η-TiNi₃, (0001) surface plane, d_slab = 14.4 Å by PBEsol (remark: doubtful) → density of states within about 0.2 eV of the Fermi level 0.353 states/eV per atom
arsenic triselenide (C2/m), free-standing 2D crystal, 2-layer by rev-vdW-DF2 → ionization potential 5.30 eV
ZnCd₂SSe₂ (Cm), Sᵢ⁰, 30-atom supercell, elemental reference states by PBE → formation energy 1.11 eV
SrLaGaO4 (I4mm) by PBEsol → volume 13.2 Å³/atom
marcasite-type ruthenium diantimonide, (100) surface plane, d_slab = 9.0 Å by HSE06 → work function 4.80 eV
AgAl intermetallic (P2/m), (100) surface plane, d_slab = 8.6 Å by PBEsol+D3(BJ) → work function 4.21 eV
Ta₃Nb₃C₂N₄ (Cm) by PBE → formation energy -0.89 eV/atom
lanthanum yttrium tantalum oxide LaYTa₂O₈ (P2), Taᵢ⁰, 24-atom supercell, elemental reference states by PW91 (remark: doubtful: it includes the strain energy of another functional's geometry) → formation energy 5.00 eV
indium aluminum oxide InAlO₃ (R3c) by PBE (remark: doubtful: it includes the strain energy of another functional's geometry) → formation energy -2.19 eV/atom
Sb₄PTe₅, free-standing 2D crystal, intermediate pair by HSE06 (remark: doubtful) → net spin moment of the cell 0.500 μB, largest spin moment on one atom 0.071 μB
As2Si3O9 (P63/m), neutral As vacancy, 28-atom cell, from the pure elements by MACE-MPA-0+D3(BJ) (machine-learned potential) → formation energy 7.84 eV
indium gallium aluminum nitride In₂Ga₅AlN₈ (Pm), Gaᵢ⁰, 32-atom supercell, elemental reference states by r²SCAN+D4 (remark: doubtful: it includes the strain energy of another functional's geometry) → formation energy 6.04 eV
RuNiAl₂ intermetallic (P4/mmm), (110) surface plane, d_slab = 8.4 Å by PBE (remark: doubtful: it includes the strain energy of another functional's geometry) → surface energy 1.91 J/m2
TaNbTe4 (P-6m2), neutral Te vacancy (next to 3 Ta), 24-atom cell by PBE+D3(BJ) (remark: doubtful) → density of states within about 0.4 eV of the Fermi level 0.744 states/eV per atom
cerium copper germanide CeCu₂Ge₂ (I4/mmm), (100) surface plane, d_slab = 4.1 Å by PBEsol → density of states within about 0.2 eV of the Fermi level 1.861 states/eV per atom, spin polarisation near the Fermi level 79.13 %, largest spin moment on one atom 0.707 μB
AgCu₂Sn intermetallic (Pmmn), (100) surface plane, d_slab = 4.4 Å by PW91 → work function 4.47 eV
AuMg3 (P63/mmc) by PET-MAD-S 1.6 (machine-learned potential) → volume 19.0 Å³/atom [measured: volume 19.72 Å³/atom (diffraction)]
ordered Cd₀.₈Hg₀.₂Te (I4̄), (100) surface plane, d_slab = 15.4 Å by PBE0@PBE → electron affinity 3.84 eV
Sn₂GeSiO₈ (Imm2), Sb(Sn) (site 1 of 2), 1 out of 8 by PBEsol → lattice constant a 6.445 Å, lattice constant b 6.505 Å, lattice constant c 6.022 Å, mean distance from the doped site to its 6 nearest neighbours 2.010 Å, change in volume per atom 1.059 %
Ga₆Te₂SeS₃, free-standing 2D crystal by LDA (remark: doubtful: it includes the strain energy of another functional's geometry) → energy of mixing from Ga2TeS and Ga2SeS as such sheets -3.050 meV/atom
YVAl₆ intermetallic (I4mm), (100) surface plane, d_slab = 4.0 Å by LDA (remark: doubtful: it includes the strain energy of another functional's geometry) → surface energy 1.65 J/m2
BiSbTe3 (P2/m), sheet, 2 layers by HSE06 → ionization potential 4.97 eV
zinc-blende TiC (F-43m), (110) surface, 5.0 Å film by LDA (remark: doubtful: it includes the strain energy of another functional's geometry) → surface energy 2.24 J/m2 [measured: TiC (Fm-3m): mean surface energy 1.19 J/m² (face)]
magnesium arsenide (Pn3̄m) by rSCAN → electron effective mass 0.12 m_e
silver niobium vanadium oxide Ag₆NbVO₈ (C2) by r2SCAN (remark: doubtful: it includes the strain energy of another functional's geometry) → formation energy -1.27 eV/atom
NiAs-type CrSb (P63/mmc) by PBE → volume 20.4 Å³/atom [measured: volume 19.88 Å³/atom (diffraction)]
hafnium tantalum silicide HfTaSi₄ (P2₁/m) by PBEsol → formation energy -0.50 eV/atom
hafnium tin sulfide Hf₂SnS₆ (C2/m), free-standing 2D crystal, 2-layer by rev-vdW-DF2 → electron affinity 5.77 eV
CsSbO₂ (C2/c) by HSE06@PBE → calculated smallest direct gap 3.448 eV
ordered AlP₀.₅As₀.₅ (Pm), Te(As) (site 2 of 3), 1 out of 12 by WC → calculated widest gap near the Fermi level 1.160 eV, calculated gap between filled and empty levels 0.000 eV
Ga₂Al₂N₃As (Pm) by PBEsol → lattice constant a 5.450 Å, lattice constant b 3.333 Å, lattice constant c 5.832 Å
Ti2ZrS6 (P-3m1), neutral S vacancy (site 1 of 3), 36-atom cell, from the pure elements by PBE+D3(BJ) → formation energy 3.44 eV